{"formula": "Cr₆Co₆B", "sg": "Fd3̄m, cubic", "xc": "GGA-PBE", "cell volume per atom [Å3/atom]": 11}
{"formula": "NbAs₂", "sg": "I4/mmm, tetragonal", "xc": "PET-MAD-S 1.6 (machine-learned potential)", "cell volume per atom [Å3/atom]": 17, "experiment": "NbAs2 (C2/m): volume 18.01 Å³/atom (295 K, diffraction)"}
{"formula": "TaSiCSn", "sg": "Pmm2, orthorhombic", "case": "at 2.5 GPa", "xc": "r²SCAN", "cell volume per atom [Å3/atom]": 17}
{"formula": "ZrMoS4", "sg": "P-6m2", "xc": "LDA", "cell volume per atom [Å3/atom]": 19}
{"formula": "CsCl-type CaTl", "xc": "revPBE", "cell volume per atom [Å3/atom]": 31, "experiment": "volume 28.47 Å³/atom (diffraction)"}
{"formula": "double perovskite Ba₂YBiO₆", "case": "at 2.5 GPa", "xc": "r²SCAN", "cell volume per atom [Å3/atom]": 16, "experiment": "Ba2YBiO6 (Fm-3m) at ambient pressure: volume 15.73 Å³/atom (diffraction)"}
{"formula": "WPtTe4", "sg": "P-3m1", "xc": "PET-OMat-S (machine-learned potential)", "remark": "doubtful: it relaxed to a cell whose proportions differ from the given one's by over 8%", "cell volume per atom [Å3/atom]": 28}
{"formula": "BiScO₃", "sg": "R3m, rhombohedral", "xc": "MACE-MPA-0 (machine-learned potential)", "cell volume per atom [Å3/atom]": 15, "experiment": "BiScO3 (C2): volume 13.73 Å³/atom (diffraction)"}
{"formula": "LiCuS2", "sg": "Pnnm", "case": "-1.5% biaxial strain in the (010) plane", "xc": "GGA-PBEsol", "cell volume per atom [Å3/atom]": 16}
{"formula": "Pb₂HfTiO₆", "sg": "P4/mmm, tetragonal", "xc": "MACE-MPA-0 (machine-learned potential)", "cell volume per atom [Å3/atom]": 14}
{"formula": "InGaS₃", "sg": "P6₃/mmc, hexagonal", "xc": "MACE-MPA-0 (machine-learned potential)", "cell volume per atom [Å3/atom]": 22}
{"formula": "InGaAl₂P₄", "sg": "P4̄m2, tetragonal", "xc": "r²SCAN", "cell volume per atom [Å3/atom]": 22}
{"formula": "4H-BaRuO₃", "sg": "P6₃/mmc, hexagonal", "xc": "GGA-PBEsol", "cell volume per atom [Å3/atom]": 13, "experiment": "BaRuO3 (R-3m): volume 13.78 Å³/atom (diffraction)"}
{"formula": "ordered Ta₀.₅Nb₀.₅Ge", "sg": "R3̄m, rhombohedral", "xc": "GGA-PBE", "cell volume per atom [Å3/atom]": 18}
{"formula": "cubic perovskite CaSnO3", "sg": "Pm-3m", "xc": "SCAN", "cell volume per atom [Å3/atom]": 13, "experiment": "volume 10.97 Å³/atom (diffraction)"}
{"formula": "FeAs", "sg": "F4̄3m, cubic", "xc": "r²SCAN", "cell volume per atom [Å3/atom]": 18, "experiment": "FeAs (Pnma): volume 13.81 Å³/atom (diffraction)"}